Simulation summary

At the r2SCAN level, Co2NbRu2Ta (space group Imm2) shows a density of states within about 0.2 eV of the Fermi energy of 1.299 states/eV per atom.
According to GAM, Ta5Ru (space group Cmmm) (+1.5% shear strain between [010] and [100]) has a density of states within about 0.2 eV of the Fermi energy of 0.839 states/eV per atom, an E(ε) − E(0) of 1.453 meV/atom and a shear component of the stress tensor of 1.761 GPa.
According to SCAN, A15 Cr3Ge (+1% [111] uniaxial strain) has a density of states within about 0.2 eV of the Fermi energy of 0.706 states/eV per atom, an E(ε) − E(0) of 1.161 meV/atom and an axial stress under uniaxial loading (tensile positive) of 3.364 GPa.
At the TPSS level, ScCu3O6 (space group Cmmm) (-1.5% uniaxial strain along [010]) shows a density of states within about 0.2 eV of the Fermi energy of 0.662 states/eV per atom.
According to SCAN+rVV10, FeNb2V3 (space group R-3m) ((0001) plane strained biaxially by -0.8%) has a density of states within about 0.2 eV of the Fermi energy of 0.859 states/eV per atom.
At the r2SCAN level, C2N2TiW3 (space group P3m1) (with the lattice vectors of CrW3C2N2) shows a density of states within about 0.2 eV of the Fermi energy of 0.269 states/eV per atom, a spin polarization near EF of -8.62 % and a maximum site-projected spin moment of 0.453 Bohr magnetons.
According to PBEsol, HfLi4Sc5 (space group P4/mmm) has a density of states within about 0.2 eV of the Fermi energy of 1.485 states/eV per atom, an isotropic shear modulus μ (Hill approximation) of 17.46 GPa, an isotropic Young's modulus in the Voigt–Reuss–Hill (VRH) scheme of 45.41 GPa, an elastic stiffness coefficient c11 of 69.06 GPa, an elastic stiffness coefficient c12 of 28.10 GPa and an elastic stiffness coefficient c13 of 34.47 GPa.
According to BEEF-vdW, Ag2AuPt (space group R-3m) (-1.2% [0001] uniaxial strain) has a density of states within about 0.2 eV of the Fermi energy of 0.344 states/eV per atom and a mean Fermi velocity ⟨vF⟩ of 9.536 10⁵ m/s.
According to PBEsol, AsCu3S4 (space group I-42m) (at 4.5 GPa) has a density of states within about 0.2 eV of the Fermi energy of 0.112 states/eV per atom.
At the LDA level, AgBiCa (space group P4/nmm) shows a density of states within about 0.2 eV of the Fermi energy of 0.100 states/eV per atom.
At the PBEsol level, B4GaP5 (space group R3m) ((0001) plane strained biaxially by -0.5%) shows a density of states within about 0.2 eV of the Fermi energy of 0.112 states/eV per atom, an E(ε) − E(0) of 0.609 meV/atom and a direction-averaged in-plane stress σip (positive for tension) of -1.581 GPa.
At the LDA level, D019 Co3Mo ((0001) plane strained biaxially by +1%) shows a density of states within about 0.2 eV of the Fermi energy of 1.035 states/eV per atom, a spin polarization near EF of -0.06 % and a maximum site-projected spin moment of 0.038 Bohr magnetons.
At the PBEsol level, BaSiZn (space group P63/mmc) shows a density of states within about 0.2 eV of the Fermi energy of 0.346 states/eV per atom, an isotropic shear modulus μ (Hill approximation) of 33.25 GPa, an isotropic Young's modulus in the Voigt–Reuss–Hill (VRH) scheme of 81.36 GPa, an elastic stiffness coefficient c11 of 101.5 GPa, an elastic stiffness coefficient c12 of 26.18 GPa and an elastic stiffness coefficient c13 of 27.97 GPa.
At the HSE03 level, Pt6NiBi (space group P4/mmm) (remark: doubtful: the run may have ended in a false, metastable or unconverged electronic or spin state) shows a density of states within about 0.2 eV of the Fermi energy of 0.556 states/eV per atom, a spin polarization near EF of -6.97 % and a maximum site-projected spin moment of 1.054 Bohr magnetons.
At the PBEsol+SOC level, Fe5MnPt4 (space group P4/m) shows a density of states within about 0.2 eV of the Fermi energy of 0.789 states/eV per atom, a maximum site-projected spin moment of 3.264 Bohr magnetons and a maximum absolute m_orb over all atomic sites of 0.068 Bohr magnetons.
At the r2SCAN+SOC level, Ca2Ga3PdPt2Y (space group Amm2) (at 3 GPa) shows a density of states within about 0.2 eV of the Fermi energy of 0.491 states/eV per atom.
According to LDA, Al7MgSr2 (space group P-4m2) has a density of states within about 0.2 eV of the Fermi energy of 0.234 states/eV per atom.
According to mBEEF, AuSb2Si4 (space group C2/m) ((001) plane strained biaxially by -1%) has a density of states within about 0.2 eV of the Fermi energy of 0.276 states/eV per atom.
At the r2SCAN level, GeSi6C (space group Amm2) (+1.5% uniaxial strain along [001], other dimensions held) shows a density of states within about 0.2 eV of the Fermi energy of 0.059 states/eV per atom, an E(ε) − E(0) of 2.179 meV/atom and an axial stress under uniaxial loading (tensile positive) of 2.659 GPa.
At the HSE12 level, TaTe2 (tantalum ditelluride) (space group R-3m) shows a density of states within about 0.2 eV of the Fermi energy of 0.482 states/eV per atom.
According to PBEsol, Ir2Ga2Sn (space group P-3m1) has a density of states within about 0.2 eV of the Fermi energy of 0.527 states/eV per atom, an isotropic shear modulus μ (Hill approximation) of 41.91 GPa, an isotropic Young's modulus in the Voigt–Reuss–Hill (VRH) scheme of 115.8 GPa, an elastic stiffness coefficient c11 of 216.9 GPa, an elastic stiffness coefficient c12 of 112.8 GPa and an elastic stiffness coefficient c13 of 135.4 GPa.
According to r2SCAN, AgAuIn4Yb2 (space group Amm2) (-1.5% [010] uniaxial strain) (remark: doubtful: the average over energy may be far from the value at the Fermi level itself, and can even change the other way) has a density of states within about 0.2 eV of the Fermi energy of 1.987 states/eV per atom.
At the LDA level, Cd2PPb2Sb3 (space group C2) (with the lattice vectors of Cd2Ge2Sb3P) shows a density of states within about 0.2 eV of the Fermi energy of 0.479 states/eV per atom.
According to PBEsol, Co6PtPd (space group P4/mmm) has a density of states within about 0.2 eV of the Fermi energy of 1.163 states/eV per atom, a spin polarization near EF of -70.56 % and a maximum site-projected spin moment of 1.769 Bohr magnetons.
At the r2SCAN+rVV10 level, manganese aluminum boride MAB phase ((001) plane strained biaxially by -1.2%) shows a density of states within about 0.2 eV of the Fermi energy of 0.349 states/eV per atom, a spin polarization near EF of 69.23 % and a maximum site-projected spin moment of 0.520 Bohr magnetons. Experiment gives unstrained Mn2AlB2 (Cmmm) an ordered moment of 0.71 μB (for Mn, 1.6 K, neutron powder diffraction).
According to PBEsol, Ni5Sn (space group Cmmm) ((001) plane strained biaxially by +3%) has a density of states within about 0.2 eV of the Fermi energy of 1.443 states/eV per atom, an E(ε) − E(0) of 11.56 meV/atom and a direction-averaged in-plane stress σip (positive for tension) of 4.984 GPa.
According to LDA, Cr8Mo (space group I4/mmm) has a density of states within about 0.2 eV of the Fermi energy of 0.730 states/eV per atom.
According to WC, γ''-NbNi3 (space group I4/mmm) ((001) plane strained biaxially by -1.5%) has a density of states within about 0.2 eV of the Fermi energy of 0.413 states/eV per atom and a mean Fermi velocity ⟨vF⟩ of 4.048 10⁵ m/s.
At the HSE06 level, Ir3PdSc2Si4 (space group P-4m2) shows a density of states within about 0.2 eV of the Fermi energy of 0.290 states/eV per atom.
According to OFR2, N3Ti2Y (space group I4/mmm) (with the lattice vectors of YZr2N3) has a density of states within about 0.2 eV of the Fermi energy of 0.459 states/eV per atom.
According to PBEsol, HfZrNbSe6 (space group P3m1) has a density of states within about 0.2 eV of the Fermi energy of 0.880 states/eV per atom.
According to TM, Zn3N2 (zinc nitride) (space group R-3c) has a density of states within about 0.2 eV of the Fermi energy of 0.050 states/eV per atom.